Computed values

1. SrGeS2 in P4/mmm: r²SCAN Debye characteristic temperature from elastic data 343.2 K
2. C40 TaSi2, +0.75% (0001) biaxial strain: CHGNet 0.3.0 (machine-learned potential) mean atomic volume 14.8 Å³/atom [expt.: unstrained TaSi2 (P6422): volume 14.47 Å³/atom (diffraction)]
3. Al2Ir3Mn in P-3m1, pressure: 15 GPa: PBEsol total magnetic moment per atom 0.67 Bohr magnetons per atom
4. Sc6AsN5 in P31m: PBEsol0 mean atomic volume 15.5 Å³/atom
5. Nb3Bi4LiO14 in C2/c, [001]–[010] shear strain: +3%: PBEsol computed minimum direct energy gap 2.778 eV [expt.: unstrained Nb3Bi4LiO14 (C2/c): band gap 3.0 eV (UV-visible spectra)]
6. PbCd2SeTe2 in Cm: GLLB-SC hole effective mass (harmonic mean over directions) 0.712 m_0
7. PtRu2Nb in P4/mmm: PET-OMat-S (machine-learned potential) second-order elastic constant C44 195.5 GPa, Poisson's ratio (Hill) 0.261, longitudinal wave velocity of the polycrystalline aggregate 5.787 km/s, transverse acoustic velocity vT in polycrystalline form 3.291 km/s, Debye characteristic temperature from elastic data 440.8 K
8. HfRb2ClBr5 in I4mm: r²SCAN (remark: doubtful) average electron effective mass 1.41 m_0
9. In4Al2SbPAs4 in Cm: HSE06 formation energy -0.40 eV/atom
10. AgNi3 in Pmm2: LDA DOS within ~0.2 eV of EF 1.546 states/eV per atom, Fermi velocity averaged over the Fermi surface 1.780 10⁵ m/s, spin polarization P close to the Fermi level -73.56 %, maximum local spin moment 0.527 μ_B, E_MAE (easy axis > 0) -0.023 meV/atom, volumetric magnetocrystalline anisotropy Kmc (positive for easy axis, negative for easy plane) -0.322 MJ/m³
11. Nb3TiCN3 in R3m, -4.5% (10-10) biaxial strain: PBEsol DOS within ~0.2 eV of EF 0.413 states/eV per atom, E_strained − E_unstrained 82.60 meV/atom, average in-plane normal stress (+ tensile, − compressive) -28.98 GPa
12. NaUSe4 in R-3m: r²SCAN formation energy -0.87 eV/atom
13. HfSrTeO6 in P312: r²SCAN average electron effective mass 0.54 m_0
14. C6Cl4O2 in P21/c, at 3 GPa: LDA (remark: doubtful) average electron effective mass 2.64 m_0
15. Cu4Y4Se3STe4 in Pm: HSE06 average Cu-site bond length (7 nearest neighbors) 2.777 angstrom
16. TiNi3 in Pmmn: r²SCAN Debye characteristic temperature from elastic data 479.1 K